At the HSE06 level, ScZr4Al [Cmmm] shows a lowest optical phonon frequency at Γ (imaginary shown as negative) of 105.5 1/cm.
According to PET-OMat-S (machine-learned potential), CaIrSn$_{3}$ [I4mm, No. 107] has a lowest optical phonon frequency at Γ (imaginary shown as negative) of 36.93 1/cm.
According to HSE06+BSE, zircon-type O$_{4}$ScV [I4$_{1}$/amd, No. 141] (at 6 gigapascals) has an E$_{b}$ (lowest direct exciton) of 0.465 eV and a refractive index at 589 nm including excitonic effects of 2.314.
According to PET-OMat-S+D3(BJ) (machine-learned potential), As$_{4}$BeCdSn$_{2}$ [I$\bar{4}$, No. 82] has an incompressibility of 59 GPa.
At the PET-OMAD-S+D3(BJ) (machine-learned potential) level, BiClSe [P6$_{3}$mc, No. 186] shows a lowest optical phonon frequency at Γ (imaginary shown as negative) of 25.42 1/cm.
At the WC level, SiGe [I213] (on the lattice of SiSn) shows a density of states N(E) averaged over approximately E$_{F}$ ± 0.4 eV of 0.203 states/eV per atom.
According to BEEF-vdW, Pb$_{5}$S$_{3}$Se$_{2}$ [R$\bar{3}$m, No. 166] (remark: doubtful) has an electron effective mass of 0.16 mₑ.
At the rSCAN level, V4PdZn [P4/mmm] (on the lattice of V4NiZn) shows a calculated bandgap energy of 0.00 eV.
At the PBEsol level, Rb5HBr3F [Cm] (remark: without LO-TO splitting) shows a top zone-centre optical mode of 530 1/cm.
At the HSE06 level, BaBi$_{2}$Ca$_{3}$Sn$_{2}$ [Fmmm, No. 69] (remark: doubtful: the cell and its end members may not have kept one structure) shows a mixing energy relative to Ca$_{2}$SnBi and Ba$_{2}$SnBi in the P4/mmm structure of 46.50 meV/atom.
According to WC, GeTe$_{2}$ [P$\bar{3}$m1, No. 164] (keeping the PtTe$_{2}$ lattice) (remark: without LO-TO splitting) has a top zone-centre optical mode of 195 1/cm.
According to PBEsol, Al$_{2}$CO [R$\bar{3}$m, No. 166] has an incompressibility of 195 GPa.
At the rVV10 level, Nb$_{2}$SSe$_{5}$Sn [P3m1, No. 156] shows a formation energy per atom of -0.62 eV/atom.
According to r2SCAN, SrInAgSe3 [Cmcm] has a volume per atom of 25.0 Å³ per atom.
According to HSE06+D3(BJ), S$_{3}$Se$_{3}$SiSn$_{2}$ [P3m1, No. 156] has a calculated minimum direct energy gap of 1.742 eV, a harmonic average of the effective mass of holes over crystal directions of 0.546 mₑ, an arithmetic mean of the Voigt and Reuss shear moduli of 27.63 GPa, a Young's modulus (Voigt–Reuss–Hill average) of 68.53 GPa, an elastic stiffness c11 of 144.2 GPa and an elastic stiffness c12 of 42.31 GPa.
At the revTPSS level, H$_{6}$LuRh [R$\bar{3}$m, No. 166] (remark: doubtful: the result may have an error that comes from the set-up or the analysis) shows an electron effective mass of 0.52 mₑ.
At the PBEsol level, LiNi2Au9 [P-3m1] (on the lattice of LiPd2Au9) shows a lowest optical phonon frequency at Γ (imaginary shown as negative) of 37.73 1/cm.
At the HSE06 level, FeIr$_{7}$ [Fm$\bar{3}$m, No. 225] (remark: not the ground state; without LO-TO splitting) shows a top zone-centre optical mode of 216 1/cm.
At the MS1 level, Al$_{3}$Cu$_{2}$Ru [P4/mmm, No. 123] shows a density of states N(E) averaged over approximately E$_{F}$ ± 0.2 eV of 0.185 states/eV per atom.
According to HSE06, GaZnZr [C2/m, No. 12] has a density of states N(E) averaged over approximately E$_{F}$ ± 0.2 eV of 0.255 states/eV per atom.
According to HSE06, Cl$_{6}$FrRbTi [F$\bar{4}$3m, No. 216] has a lowest optical phonon frequency at Γ (imaginary shown as negative) of 34.98 1/cm.
At the r2SCAN+D3(BJ) level, Ag$_{2}$HfO$_{6}$W [R$\bar{3}$, No. 148] (remark: without LO-TO splitting) shows a top zone-centre optical mode of 915 1/cm.
At the rVV10 level, Sc4O4IBr3 [Cm] shows an electron effective mass of 2.46 mₑ.
At the HSE06 level, Cu$_{2}$Si$_{4}$TiZr [P4mm, No. 99] shows a calculated bandgap energy of 0.00 eV.
According to r2SCAN, H$_{6}$InRuTl [P312, No. 149] has an electron effective mass of 0.53 mₑ.
At the HSE06 level, Ca$_{2}$S$_{4}$SeZn$_{3}$ [I$\bar{4}$m2, No. 119] (remark: without LO-TO splitting) shows a top zone-centre optical mode of 352 1/cm.
At the r2SCAN level, BaGe$_{2}$Si$_{2}$ [P$\bar{3}$m1, No. 164] shows a formation energy per atom of -0.16 eV/atom.
According to PET-MAD-S 1.6 (machine-learned potential), MgO$_{2}$Zn [P4/mmm, No. 123] (+1.5% axial strain in the [110] direction) has an energy relative to the unstrained structure of 1.293 meV/atom and a uniaxial tensile stress (negative in compression) of 2.822 GPa.
According to PET-OMat-S (machine-learned potential), Ir5Si [Cmmm] (on the lattice of Co5Si) (remark: without LO-TO splitting) has a top zone-centre optical mode of 471 1/cm.
According to rVV10, Br$_{6}$Li$_{2}$Te [R$\bar{3}$, No. 148] has an elastic stiffness c33 of 26.22 GPa, an elastic stiffness c44 of 6.72 GPa, a Γ-point frequency of the computational cell's topmost phonon branch of 253.9 1/cm and a ν$_{VRH}$ of 0.275.
According to r2SCAN, OSc$_{6}$Sn$_{2}$ [P$\bar{3}$m1, No. 164] has a basal-plane resistivity due to electron-phonon scattering at room temperature of 69.83 uOhm cm, a phonon-limited electrical resistivity ρ$_{c}$ at room temperature of 78.08 uOhm cm, an e-ph coupling constant of 0.442 and a mean free path of electrons at room temperature of 2.746 nm.
As measured, NbO4Y (C2/c) has a band gap of 4.55 eV (monoclinic fergusonite, powder, UV-vis diffuse reflectance). According to HSE06, monoclinic NbO$_{4}$Y has a calculated bandgap energy of 5.27 eV.